First-principles data

* S3Sn2Te [P-3m1], +1% (0001) biaxial strain: rev-vdW-DF2 calculated E_g (direct) 0.342 eV
* Ba2FInO3 [P4/nmm], +1% (001) biaxial strain: DFT-HSE06 calculated E_g (direct) 4.328 eV
* O5Ta2 [Pmmn], pressure: 10 GPa: PBE0 calculated E_g (direct) 4.990 eV [experimental value: O5Ta2 (Amm2) at ambient pressure: band gap 4.0 eV (powder, diffuse reflectance)]
* Al2GaInN4 [P-42m], pressure: 10 GPa: DFT-HSE06 calculated E_g (direct) 3.454 eV
* RbK2LaBr6 [R3], on the lattice of RbK2LaI6: rSCAN calculated E_g (direct) 4.370 eV
* BiBr6KMg [P312]: DFT-PBEsol calculated E_g (direct) 3.442 eV
* RhAsSe [Pca21]: DFT-r2SCAN calculated E_g (direct) 1.583 eV
* FInO3Sr2 [P4/nmm]: DFT-r2SCAN calculated E_g (direct) 3.593 eV
* Pb4Cd2Se3Te3 [Cm]: DFT-HSE06 calculated E_g (direct) 1.222 eV, directionally averaged hole effective mass (harmonic mean) 0.203 m_e
* BeMgTe4Zn2 [R3m]: HISS calculated E_g (direct) 3.034 eV
* Ag2O2Pb [C2/c], +1.2% (010) biaxial strain: DFT-PBEsol calculated E_g (direct) 1.323 eV
* BeO2 [Pa-3], -1% biaxial strain in the (001) plane: B1WC calculated E_g (direct) 6.384 eV
* orthorhombic N2SiZn [Pna21], +5.4% shear, axes [001] and [100]: DFT-PBEsol calculated E_g (direct) 3.528 eV
* ZnTe [F-43m], -0.8% uniaxial strain along [111]: DFT-HSE06 calculated E_g (direct) 2.224 eV [experimental value: unstrained ZnTe (cubic, F-43m): band gap 2.26 eV (300 K)]
* Cs2O6SnTe [R3]: DFT-HSE06 calculated E_g (direct) 4.277 eV
* spinel CdIn2O4 [Fd-3m], +1% uniaxial strain along [001]: DFT-PBEsol calculated E_g (direct) 1.018 eV
* Rb2NaIrCl6 [I4/m]: SCAN0 calculated E_g (direct) 4.308 eV
* BiINa2O6 [Fm-3m]: PBEsol+D3(BJ) calculated E_g (direct) 1.893 eV
* rocksalt FK, +1.6% biaxial strain parallel to (111), zero out-of-plane strain: DD-RSH-CAM calculated E_g (direct) 12.36 eV [experimental value: unstrained FK (rock-salt, Fm-3m): band gap 11.0 eV (approximate)]
* AgCd2GaS4 [Pmn21]: HISS calculated E_g (direct) 2.801 eV [experimental value: band gap 2.28 eV (single crystal, 297 K, optical absorption edge)]
* CsF6HgY [P312], uniaxial strain ε = +2% along [0001]: GLLB-SC calculated E_g (direct) 6.609 eV
* Al3As4Ga [P3m1]: DFT-PBEsol calculated E_g (direct) 1.065 eV [experimental value: Ga0.25Al0.75As (alloy, F-43m): smallest direct gap 2.42 eV (300 K, Schottky barrier photoresponse)]
* AgCdGeNaSe4 [I-4], uniaxial strain ε = -0.5% along [100]: GW (G0W0@HSE06) calculated E_g (direct) 2.234 eV
* Br4CsInRb2 [P2/m], uniaxial strain ε = +3.6% along [010]: DFT-r2SCAN calculated E_g (direct) 3.573 eV